Task: estimate the DFT-r2SCAN result for Ru3Rh (P63/mmc).
Answer: volume 13.5 Å³/atom

Q: What does DFT-r2SCAN give for Cu1 In1 Mg2 (P6_3/mmc, no. 194)?
A: The formation energy is -0.09 eV/atom.

Task: estimate the r2SCAN+rVV10 result for Br10 Pr6 Ru1 (P-1, no. 2).
Answer: hole mass (at 5° from c) 3.0 m_e, hole mass (at 14° from [1−10]) 7.7 m_e and hole mass (at 28° from [110]) 48 m_e

Task: estimate the DFT-r2SCAN result for Sr2ZnMoO6 (P21/c).
Answer: calculated band gap 2.53 eV
In the lab, Sr2ZnMoO6 (I4/m) shows a band gap of 2.7 eV (powder, diffuse reflectance).

Task: estimate the DFT-r2SCAN result for Sc6AuZn5 (Cmmm).
Answer: states at Fermi level with spin-orbit coupling 0.66 per eV per atom

Task: estimate the DFT-HSE06 result for Hf1 Pd6 Sn1 (P4/mmm, no. 123).
Answer: calculated band gap 0.00 eV

Task: estimate the r2SCAN+rVV10 result for Np2 Rb3 Se6 Zr1 (C2/m, no. 12).
Answer: mean Bader charge (Rb) 0.78 e, mean Bader charge (Np) 1.76 e, mean Bader charge (Zr) 1.87 e and mean Bader charge (Se) -1.29 e

Task: estimate the r2SCAN+rVV10 result for Cs2 Nd2 S6 U1 (C2/m, no. 12).
Answer: mean Bader basin volume (Cs) 38.1 Å³, mean Bader basin volume (Nd) 19.3 Å³, mean Bader basin volume (U) 19.8 Å³ and mean Bader basin volume (S) 34.4 Å³

Task: estimate the r2SCAN+rVV10 result for C9H8OS (P212121).
Answer: volume 10.4 Å³/atom

Task: estimate the DFT-r2SCAN result for Ge1 Hf6 Sb2 (P-62m, no. 189).
Answer: reflectance (450 nm) 47 %, reflectance (550 nm) 61 %, reflectance (633 nm) 61 % and reflectance (650 nm) 61 %

Task: estimate the DFT-r2SCAN result for Ir1 Mg2 O8 Pt1 (Cmmm, no. 65).
Answer: electrons per atom (filled shells, Pt 5d) 7.2, band centre from the Fermi level (filled shells, Pt 5d) -4.73 eV, electrons per atom (filled shells, Ir 5d) 6.0, band centre from the Fermi level (filled shells, Ir 5d) -5.30 eV, electrons per atom (filled shells, O 2p) 4.9 and band centre from the Fermi level (filled shells, O 2p) -3.44 eV

Q: What does DFT-r2SCAN give for Al12 Pd1 Sc4 (Im-3m, no. 229)?
A: The mean Bader basin volume (Sc) is 12.1 Å³, the mean Bader basin volume (Pd) is 32.3 Å³ and the mean Bader basin volume (Al) is 17.8 Å³.